Computed values

| formula | space group | system | functional | remark | result | lab value |
|---|---|---|---|---|---|---|
| ordered WS$_{1.25}$Te$_{0.75}$ | Pm | at 1 GPa | PBE+D3(BJ) | doubtful: the gap is so narrow that the bands may be inverted | hole effective mass (harmonic mean over directions) 1.240 m_0 | - |
| Ni$_6$CoMn | P4/mmm | - | DFT-PBEsol | - | mean atomic volume 10.6 Å^3/atom | - |
| ordered GeS0.25Se0.25Te0.5 | No. 6 | - | optB88-vdW | - | mean atomic volume 27.2 Å^3/atom | - |
| Sr$_3$Sb$_4$ | Fdd2 | - | HSE06@PBE | - | computed direct band gap 0.917 eV | - |
| MoSi2-type Al$_2$Os | - | - | DFT (r2SCAN) | - | lowest optical phonon frequency at Γ (imaginary shown as negative) 256.6 cm⁻¹ | - |
| Ga2AlP3 | I-4m2 | - | HSE06@PBE | - | computed bandgap energy 2.33 eV | - |
| ordered Ga$_{0.5}$In$_{0.5}$N | R-3m | -3.6% biaxial strain in the (0001) plane | PET-MAD-S 1.6 (machine-learned potential) | - | mean atomic volume 10.4 Å^3/atom | - |
| ZrTiO4 | Cmmm | +3.6% biaxial strain in the (001) plane | DFT (LDA) | doubtful | strain energy E$_s$ 31.50 meV atom⁻¹ | - |
| D019 GaTi$_3$ | - | -1.5% uniaxial strain along [11-20] | HSEsol | - | computed bandgap energy 0.00 eV | - |
| Fe2CoPtNi4 | Pmm2 | - | DFT-PBEsol | - | lattice parameter a 3.563 Å; length of lattice vector b 3.607 Å; lattice parameter c 7.022 Å; mass density 11.05 g/cc; average distance from each atom to its closest neighbor 2.469 Å | - |
| TiZrHf$_2$O$_8$ | Cmmm | -2.4% biaxial strain in the (010) plane | DFT-PBEsol | - | distance from Zr to its farthest first-shell neighbor 2.078 Å; out-of-plane strain ε$_⊥$ for the (010) orientation 1.041 % | - |
| alpha-quartz SiO2 | P3221 | +0.75% uniaxial strain along [0001] | MACE-MPA-0 (machine-learned potential) | - | strain energy E$_s$ 0.211 meV atom⁻¹; uniaxial stress σ (positive in tension) 0.676 GPa | - |
| PbHgRh$_2$Li$_4$ | R3m | - | DFT-PBE | - | computed bandgap energy 0.00 eV | - |
| zinc-blende AlAs | F-43m | +4.5% shear strain between [001] and [110] | DFT-PBE | - | hole effective mass (harmonic mean over directions) 0.229 m_0; strain energy E$_s$ 7.619 meV atom⁻¹; shear stress component 2.302 GPa | - |
| V$_2$MnCrO$_8$ | C2/m | - | PBE+U | - | magnetization M 0.58 Bohr magnetons per atom | - |
| W$_3$TaS$_4$Se$_4$ | P3m1 | -1.5% uniaxial strain along [1-100] | PBE+D3(BJ) | - | N(E) within ~0.4 eV of E$_F$ 0.197 states/eV per atom; strain energy E$_s$ 2.782 meV atom⁻¹; uniaxial stress σ (positive in tension) -3.140 GPa | - |
| Zn$_2$SnMgO$_4$ | C2/m | - | SevenNet-0 (machine-learned potential) | - | mean atomic volume 12.2 Å^3/atom | - |
| Ta$_2$WNbS$_3$Te$_3$Se$_2$ | P3m1 | -3% biaxial strain in the (0001) plane, other dimensions held | rVV10 | doubtful | strain energy E$_s$ 23.96 meV atom⁻¹ | - |
| periclase (magnesium oxide) | - | - | DFT (LDA) | - | computed bandgap energy 4.70 eV | band gap 7.8 eV |
| CdLi$_3$ | Fm-3m | on the lattice of Li3Pt | DFT-PBEsol | doubtful | average distance from each atom to its closest neighbor 2.619 Å; average of the 8 shortest interatomic distances from the Cd site 2.619 Å | - |
| dhcp aluminum | P6$_3$/mmc | +2% biaxial strain in the (0001) plane | PET-OMat-S (machine-learned potential) | without LO-TO splitting | ω$_{max}$(Γ) 300 cm⁻¹ | - |
| AlInScN$_3$ | P3m1 | -0.75% biaxial strain in the (10-10) plane | DFT-PBE | - | hole effective mass (harmonic mean over directions) 0.694 m_0 | - |
| SnNbSr$_2$O$_6$ | P4/mmm | - | MACE-MPA-0 (machine-learned potential) | - | incompressibility 132 GPa | - |
| ordered Ge$_{0.5}$Si$_{0.5}$O$_2$ | I4$_1$md | +1% biaxial strain in the (001) plane | PBE+D3(BJ) | - | strain energy E$_s$ 2.047 meV atom⁻¹; mean in-plane stress σ$_∥$ (positive = tensile) 3.636 GPa | - |
| Zn$_3$Be$_3$S$_4$Se$_2$ | Cm | +1% uniaxial strain along [001], other dimensions held | DFT-PBE | - | hole effective mass (harmonic mean over directions) 0.425 m_0; strain energy E$_s$ 0.721 meV atom⁻¹; uniaxial stress σ (positive in tension) 1.429 GPa | - |
| ReMoS$_4$ | P-6m2 | at 2 GPa | PBE+D3(BJ) | - | mean atomic volume 16.4 Å^3/atom | - |
| SnGeHfSiO$_8$ | Imm2 | - | hybrid DFT (HSE06) | - | computed bandgap energy 3.80 eV | - |
| Cd$_2$MgSe$_3$ | I-4m2 | - | DFT-PBE | doubtful | ⟨ε$_∞$⟩ 6.540 | - |
| ordered Si$_{0.5}$Sn$_{0.5}$ | F-43m | at 2 GPa | LAK | - | relative enthalpy ΔH vs. the I-4m2 polymorph -435.0 meV atom⁻¹ | - |
| MgLi$_2$Sb$_2$O$_7$ | I4/mmm | - | SevenNet-l3i5+D3(BJ) (machine-learned potential) | - | lowest optical phonon frequency at Γ (imaginary shown as negative) -196.5 cm⁻¹ | - |
| NbTaLiNaO$_6$ | C2 | -1% biaxial strain in the (100) plane | SevenNet-l3i5 (machine-learned potential) | - | strain energy E$_s$ 1.083 meV atom⁻¹; mean in-plane stress σ$_∥$ (positive = tensile) -1.309 GPa | - |
| GeSi$_2$N$_4$ | P2$_1$/m | +1.6% uniaxial strain along [010] | DFT-PBEsol | - | lattice parameter a 7.715 Å; length of lattice vector b 3.012 Å; lattice parameter c 7.746 Å; mass density 3.921 g/cc; average distance from each atom to its closest neighbor 1.752 Å; d$_{min}$(N–first shell) 1.731 Å | - |